Simulation summary

* MgBi2TeO6 (R-3): r2SCAN (remark: without LO-TO splitting) highest zone-center phonon 588 cm⁻¹
* YRbTe2 (P6_3/mmc): r2SCAN+rVV10 (remark: without LO-TO splitting) highest zone-center phonon 195 cm⁻¹
* Al2SrO4 (P2_1): r2SCAN (remark: without LO-TO splitting) highest zone-center phonon 898 cm⁻¹
* Cd2B2O5 (P-1): r2SCAN (remark: without LO-TO splitting) highest zone-center phonon 1418 cm⁻¹
* Ca2CN2F2 (P2_1/m): HSE06 (remark: without LO-TO splitting) highest zone-center phonon 2093 cm⁻¹
* alpha-Ga2O3 (R-3c): r2SCAN+rVV10 (remark: without LO-TO splitting) highest zone-center phonon 707 cm⁻¹; vs lab value: Ga2O3 (corundum, R-3c): highest zone-centre phonon 686.7 cm⁻¹ (film, Raman scattering)
* UK2O4 (I4/mmm): r2SCAN+rVV10 (remark: without LO-TO splitting) highest zone-center phonon 691 cm⁻¹
* Zn2SiO4 phase II: r2SCAN (remark: without LO-TO splitting) highest zone-center phonon 926 cm⁻¹